Formula  Symmetry  Functional  Average volume per atom [Å3/atom]  measured
cubic tin dioxide  Fd$\bar{3}$m  PET-MAD-S 1.6 (machine-learned potential)  28.4  SnO2 (P42/mnm): volume 11.91 Å³/atom (diffraction)